DFT results

compound & symmetry & system & method & remark & calculated electronic band gap [eV] & experimental value \\
\hline
Co$_{2}$AsTe$_{2}$ & - & two-dimensional (2D) nanosheet, bilayer, parallel stacking, Te over Te & HISS+SOC & - & 0.00 & - \\
cubic antiperovskite Ca3GeO & Pm-3m & - & HSE06 & - & 0.50 & Ca3GeO (Imma): optical gap = 0.8 eV (from a Tauc plot for a direct gap, at room temperature, by diffuse reflectance, on a pressed powder) \\
ScNbO4 & P21212 & - & HSEsol & - & 4.08 & ScNbO4 (P2/c): optical gap = 4.8 eV (from a fit with excitons, not a Tauc plot, at room temperature, by diffuse reflectance, on a powder) \\
TaNi4Zn & F-43m & - & HISS & - & 0.00 & - \\
ScTiCuAl$_{3}$ & P3m1 & (1,1) superlattice & OFR2 & - & 0.00 & - \\
Mn$_{4}$Co$_{2}$SnSi & P-4m2 & (1,1) superlattice & PBEsol & doubtful & 0.00 & - \\
RhPt$_{2}$Al$_{2}$ & Cmmm & - & PBEsol+DMFT & - & 0.00 & - \\
ordered Ta$_{0.5}$Nb$_{0.5}$Te$_{2}$ & P3m1 & (4,4) superlattice & r²SCAN+D3(BJ) & - & 0.00 & - \\
Zr$_{3}$Au$_{2}$In & P4/mmm & - & r²SCAN & - & 0.00 & - \\
GeInBiSe & P3m1 & - & HSE06+D3 & - & 0.60 & - \\
MoPd$_{2}$ & I4/mmm & - & HSE03 & - & 0.00 & - \\
Nb6InSn & P-4m2 & 2 + 2 superlattice & TM & - & 0.00 & - \\
AlAs & P42/mnm & - & HSE06 & - & 2.07 & AlAs (F-43m): band gap = 2.17 eV (300 K) \\
Co$_{2}$Ag & I4/mmm & - & PBEsol & - & 0.00 & - \\
KRuO$_{3}$ & Pm-3m & - & vdW-DF-C09 & - & 0.00 & - \\
SiSe2 & Ibam & - & M08-SO & - & 5.08 & SiSe2 (phase not stated): band gap = 2.4 eV \\
CuRuAl$_{2}$ & P4/mmm & (4,4) superlattice & LDA & - & 0.00 & - \\
TiCuAu & P6/mmm & (2,2) superlattice & LAK & - & 0.00 & - \\
Y$_{2}$Cr$_{2}$In & Cmmm & - & HSE06 & - & 0.00 & - \\
HfNbCS & P-6m2 & - & PBEsol+DMFT & - & 0.00 & - \\
Ta$_{4}$ReWMn$_{2}$ & Pmm2 & - & HSE06 & - & 0.00 & - \\
Ba$_{2}$HgSn & P4/mmm & - & WC & - & 0.00 & - \\
CaMgSbI & - & sheet, two layers, turned 180°, I over Ca & rVV10 & - & 1.48 & - \\
LaAu$_{4}$In & F-43m & - & HSE06 & - & 0.00 & - \\
orthorhombic NiGe & - & - & LAK & - & 0.00 & - \\
W2Rh4CuNi & P4/nmm & 2 + 2 superlattice & r²SCAN & - & 0.00 & - \\
BaCaCu$_{2}$AsSb & Pmm2 & (2,2) superlattice & PBEsol & - & 0.00 & - \\
ordered Pd$_{3}$Se$_{0.5}$S$_{0.5}$ & Amm2 & (1,1) superlattice & PBEsol & - & 0.00 & - \\
Ba$_{2}$MoWO$_{8}$ & I-4 & (1,1) superlattice & r²SCAN & - & 4.58 & - \\
BaGa$_{3}$Al & I4mm & - & optB88-vdW & - & 0.00 & - \\
TiTaRuCo3 & R3m & - & HSE06 & - & 0.00 & - \\
CoNiSi$_{2}$ & P2$_{1}$/m & (1,1) superlattice & HSEsol & - & 0.00 & - \\